crystal & space group & case & theory & result & observed \\
\hline
LaY & P$\bar{6}$m2 & - & GGA-PBEsol & incompressibility 34 GPa & - \\
Ag3Au2CuSn6 & R-3 & - & LAK & D(E) averaged from about 0.4 eV below to about 0.4 eV above E$_F$ 0.345 states/eV per atom & - \\
Hf$_2$Mn & Fd$\bar{3}$m & magnesium substituting for manganese, 1 in 8 & LDA & D(E) averaged from about 0.4 eV below to about 0.4 eV above E$_F$ 1.008 states/eV per atom & - \\
ordered Ta$_{0.5}$Nb$_{0.5}$C & R$\bar{3}$m & (11$\bar{2}$0)-oriented surface, 4.7 Å film & GGA-PBE & work function φ 4.2 eV & - \\
Nb2SC & Imm2 & (010) surface, 6.4 Å film & BLYP & D(E) averaged from about 0.2 eV below to about 0.2 eV above E$_F$ 0.408 states/eV per atom & - \\
hcp Y & P6$_3$/mmc & (10$\bar{1}$1)-oriented surface, 8.2 Å film & LDA & work function φ 3.4 eV & Y (P63/mmc): work function 3.1 eV (photoelectric measurement) \\
cubic GaAs & - & - & GGA-PBEsol & volume 23 Å³ per atom & volume 22.59 Å³/atom (diffraction) \\
ordered Ga$_{0.5}$Al$_{0.5}$ & C2/m & (100)-oriented surface, 4.7 Å film & GGA-PBEsol & work function φ 4.3 eV & - \\